Computed values

strontianite (strontium carbonate) [Pnma], based on the r2SCAN crystal structure
functional: AFQMC
remark: in a supercell of 20 atoms, carried to the infinite crystal by the RPA
volume: 12.8 Å³ per atom
measured: volume = 12.84 Å³/atom (diffraction)

hexagonal yttrium manganite [P63cm]
functional: PBE+U
volume: 12.9 Å³ per atom
measured: volume = 12.37 Å³/atom (180 K, diffraction)

pyrochlore-type lanthanum zirconate
functional: vdW-DF-cx
volume: 14.2 Å³ per atom
measured: volume = 14.35 Å³/atom (diffraction)

ferrosilite (ferrous metasilicate) [Pbca]
functional: r2SCAN+D3
remark: D3 may have made this false; in its own antiferromagnetic order
net magnetic moment: 0.00 μB per atom